At the GGA-PBEsol level, tetragonal Ruddlesden–Popper La₄Ni₃O₁₀ (+1% uniaxial strain along [001]) shows a V/N of 11.7 Å³ per atom. As measured, unstrained La4Ni3O10 (Cmce) has a volume of 12.16 Å³/atom (diffraction).
According to PET-MAD-S 1.6+D3(BJ) (machine-learned potential), MgZn₃S₄ (space group P3m1) has a V/N of 20.0 Å³ per atom.
At the GGA-PBE level, LiBGeO₄ (space group I4̄) (+4.5% shear strain between [110] and [001]) shows a wavenumber of the lowest-lying optical phonon at the Brillouin zone centre (negative if imaginary) of 230.1 cm^-1, an average electronic part of the relative permittivity of 3.035 and a directionally averaged long-wavelength refractive index of 1.742. As measured, unstrained LiBGeO4 (I-4) has a refractive index of 1.6857 (at 589 nm, middle principal value).
According to WC, Li₄SrSe₂I₂ (space group P4/mmm) has a theoretical Eg^dir of 2.060 eV.